Simulation summary

Crystal; Space group; System; experiment; Theory; Remark; Result
CaTeF₆; C2/m; -; -; DFT-r2SCAN; -; average volume per atom 19.0 Å³/atom
Mg₆Pt₂Ag; P-3m1; -; -; DFT-PBEsol; -; ΔEf -0.46 eV/atom
2H-strontium nickelate; -; +3% [1-100] uniaxial strain, lateral dimensions fixed; -; HISS; doubtful; orientationally averaged effective hole mass (harmonic average) 1.888 m_0
FeIr₆Cu; P4/mmm; -2.4% [110] uniaxial strain; -; DFT-PBEsol; -; average volume per atom 13.3 Å³/atom
FeCo₂Te₄; C2/m; -; -; DFT-r2SCAN; doubtful: it includes the strain energy of another functional's geometry; ΔEf -0.03 eV/atom
HfTi₂Se₆; P-31m; P-31m atomic arrangement with 33% mixed pairs; -; DFT (LDA); -; mean density of states in a window of roughly ±0.4 eV centred on EF 0.362 states/eV per atom
Ag₂CdSiS₂Se₂; C2; -0.8% [010] uniaxial strain; -; B3LYP; -; computed min. direct gap 2.142 eV
Pb7SnSe8; Fm-3m; -; -; DFT-r2SCAN; -; ΔEf -0.65 eV/atom
ClBr; P21/c; -; -; rev-vdW-DF2; -; average volume per atom 31.4 Å³/atom
LaRu₂CP; Cmcm; -; -; SevenNet-0 (machine-learned potential); -; average volume per atom 15.8 Å³/atom
C₄H₅IN₂O; P-1; -; a = 6.526, b = 7.349, c = 7.64 Å (single crystal, 293 K, single-crystal diffraction, on the paper's own axes); r2SCAN+D3(BJ); -; "a 6.289 Å; b-axis length 7.335 Å; c-axis length 7.492 Å; density 2.416 g/cm³; average distance from each atom to its closest neighbor 1.242 Å; shortest bond length from I to its first coordination sphere 2.058 Å"
L21 TiFe₂Ge; -; -; -; HSEsol; -; computed min. direct gap 1.701 eV
K3CeP2S8; P21/c; -; -; DFT (LDA); -; magnetic moment 0.07 Bohr magnetons per atom
Pb4SnSTe4; I4/mmm; -2.4% uniaxial strain along [001], other dimensions held; -; DFT-HSE06; -; computed min. direct gap 0.594 eV
Hf₄SiC₃; P6₃/mmc; -; -; DFT-PBEsol; -; computed energy gap 0.00 eV
Y2IrCo3; R-3m; -; -; r2SCAN+rVV10; -; magnetic moment 0.66 Bohr magnetons per atom
LiAgAl₂Sn₂Se₈; Imm2; +1% [001] uniaxial strain; -; DFT-r2SCAN; -; "median optical excitation energy 4.688 eV; strain energy per atom 0.267 meV per atom; uniaxial tensile stress (negative in compression) 0.382 GPa"
Cu₂SnSb; P-6m2; -; -; DFT-r2SCAN; doubtful; mean carrier speed at the Fermi energy 8.782 10⁵ m/s
ordered Zn₀.₂Hg₀.₈Se₀.₂Te₀.₈; Imm2; -; -; DFT (LDA); -; average volume per atom 30.4 Å³/atom
CsCuGeF₆; P312; -; -; DFT-r2SCAN; -; CBM effective mass 0.63 m_0
C4H10; P21/c; at 1 GPa; -; HISS; -; CBM effective mass 1.78 m_0
Rb₂CuCrI₆; P-3m1; -; -; DFT-HSE06; -; magnetic moment 0.30 Bohr magnetons per atom
GeSb₄STe₆; P-3m1; -; -; DFT-HSE06; -; computed energy gap 0.47 eV
Te2I; C2/m; -; -; PET-OMat-S+D3(BJ) (machine-learned potential); -; "modulus of rigidity (Hill average) 6.52 GPa; Hill-averaged Young's modulus 17.42 GPa; VRH Poisson's ratio 0.336"